Q: What does GGA-PBE give for MgW (Cmmm, No. 65)?
A: The average DOS within approximately ±0.2 eV of the Fermi level is 0.537 states/eV per atom.

Q: What does GGA-PBEsol give for trilithium nitride (Li3N) (P6/mmm, No. 191) ((0001) biaxial strain, ε = -1%)?
A: The cell volume per atom is 11 Å³ per atom.
Measurements on unstrained Li3N (P6/mmm) find a volume of 11.36 Å³/atom (diffraction).